Computed values

With v2-sregTM, we obtain for intermetallic CrSn<sub>2</sub> (P6<sub>2</sub>22) (-1.5% (0001) biaxial strain) a magnetization M of 0.8 μB per atom.
With DFT (PBEsol), we obtain for CoB4O7 (Cmcm) (spins alternating (001) planes) a magnetization M of 0.0 μB per atom.
With r2SCAN meta-GGA, we obtain for intermetallic Cr<sub>2</sub>Pd<sub>3</sub>Pt<sub>3</sub> (Fmmm) (FM) a magnetization M of 0.7 μB per atom.
With DFT (PBEsol), we obtain for intermetallic VPd<sub>3</sub> (Pm-3m) (uniaxial strain ∥ [001]: +3%) a magnetization M of 0.3 μB per atom.
Calculations on CeTeF (P6<sub>3</sub>/mmc) with PBEsol+SOC yield a magnetization M of 0.3 μB per atom.
Calculations on manganese rhodium cobalt germanide (MnRhCoGe) (F-43m) (uniaxial strain ∥ [111]: -2%) with DFT (PBEsol) yield a magnetization M of 1.3 μB per atom. When MnRhCoGe (LiMgPdSn-type (Y-type) cubic Heusler, F-43m) is measured, the saturation moment per atom is 1.225 μB (5 K, vibrating sample magnetometry up to 50 kOe).
Calculations on intermetallic Y<sub>3</sub>FeMg<sub>5</sub> (P-62m) (with the lattice vectors of Y<sub>3</sub>FeIn<sub>5</sub>) with HSE06 hybrid DFT yield a magnetization M of 0.4 μB per atom.
With r2SCAN meta-GGA, we obtain for VMnNi2 (I4/mmm) (remark: doubtful) a magnetization M of 0.6 μB per atom.
With DFT-LDA, we obtain for FeAu2Ga (Fm-3m) (remark: not the ground state) a magnetization M of 0.7 μB per atom.
Calculations on SrRuTeO6 (P312) (-1.5% biaxial strain in the (0001) plane) with SCAN yield a magnetization M of 0.2 μB per atom.
With r2SCAN meta-GGA, we obtain for RuAg2Cu3 (P3m1) (+2.4% biaxial strain in the (0001) plane) (remark: doubtful) a magnetization M of 0.2 μB per atom.
With WC, we obtain for iron zinc silicide (Fe<sub>6</sub>ZnSi) (P-6m2) a magnetization M of 1.6 μB per atom.
With r2SCAN meta-GGA, we obtain for intermetallic FeCo<sub>10</sub>Ni (Pmm2) (at 5 GPa) a magnetization M of 1.7 μB per atom.
Calculations on intermetallic TiFe<sub>4</sub>Ir (F-43m) (uniaxial strain ∥ [001]: +1.2%) with DFT (PBEsol) yield a magnetization M of 1.1 μB per atom.
Calculations on manganese aluminum (MnAl) (P4/mmm) (+3% strain along [110], no Poisson relaxation) with DFT (PBEsol) yield a magnetization M of 1.2 μB per atom.
Calculations on potassium lithium manganese chloride (KLiMnCl<sub>6</sub>) (P312) with r2SCAN meta-GGA yield a magnetization M of 0.3 μB per atom.